[r²SCAN] delta′-NbN, -1% biaxial strain in the (0001) plane: resistivity ρ at 300 K = 18 micro-ohm cm; vs observed: unstrained NbN (fcc, Fm-3m): resistivity 78 μΩ cm
[LDA] B2 ScRu: B_0 = 172 GPa
[PW91] SrMg2As2 (space group P-3m1, trigonal), on the lattice of SrCd2As2: calculated minimum direct band gap = 1.501 eV
[GGA-PBE] SnGe3O8 (space group Immm, orthorhombic): mixing enthalpy with respect to P42/mnm SnO2 and P42/mnm GeO2 = 34.82 meV per atom
[GGA-PBEsol] body-centered cubic Ta: density of states N(E) averaged over approximately E_F ± 0.2 eV = 1.304 states/eV per atom, avg. Fermi velocity v_F = 6.151 10⁵ m/s, Drude plasma energy ħω_p averaged over directions = 9.098 eV, ρ_0λ averaged over transport directions = 4.129 10⁻¹⁶ Ω m²; vs observed: plasma energy 7.2 eV (295 K, Drude fit)
[GGA-PBEsol] Hf2CO (space group R3m, rhombohedral): ρλ along the c-axis = 14.07 10⁻¹⁶ Ω m²
[HSE] cubic CeO2, -2% uniaxial strain along [111]: calculated minimum direct band gap = 3.776 eV; vs observed: unstrained CeO2 (cubic fluorite, Fm-3m): smallest direct gap 3.27 eV (powder, UV-vis absorption)
[GGA-PBEsol] GaAlBAs3 (space group P3m1) (remark: doubtful): c-axis lattice thermal conductivity at room temperature = 19.78 W m⁻¹ K⁻¹
[GGA-PBEsol] Ca3AsCl3 (space group Pm-3m, cubic): VRH shear modulus G = 27.10 GPa, aggregate Young's modulus Y (VRH) = 66.62 GPa, elastic stiffness coefficient c11 = 97.99 GPa, elastic stiffness coefficient c12 = 12.54 GPa, elastic stiffness coefficient c44 = 19.81 GPa
[PET-OMAD-S (machine-learned potential)] AgAl3 (space group P-6m2, hexagonal): B_0 = 92 GPa
[GGA-PBEsol] half-Heusler NbFeBi: hole conductivity effective mass (directional harmonic mean) = 0.947 m_e, VRH shear modulus G = 62.12 GPa, aggregate Young's modulus Y (VRH) = 165.4 GPa, elastic stiffness coefficient c11 = 300.7 GPa, elastic stiffness coefficient c12 = 95.43 GPa
[AM05] half-Heusler LiGaSi: calculated E_gap = 0.2 eV
[GGA-PBEsol] AuPdIn (space group F-43m, cubic): lowest zone-centre optic mode frequency (negative when imaginary) = 113.7 cm⁻¹
[PET-OMAD-S (machine-learned potential)] YPtSb (space group F-43m, cubic) (remark: without LO-TO splitting): ω_max(Γ) = 185 cm⁻¹
[PET-OMat-S (machine-learned potential)] MgZn2Te3 (space group I-4m2, tetragonal): formation enthalpy = -0.6 eV/atom
[WC] HgZn2S3 (space group P3m1, trigonal): calculated minimum direct band gap = 0.616 eV